DFT results

Crystal & Symmetry & measured & Theory & Computed bandgap [eV] \\
\hline
dilithium oxide & Fm$\bar{3}$m, #225 & band gap 8.0 eV & DD-r²SCANH & 8.8 \\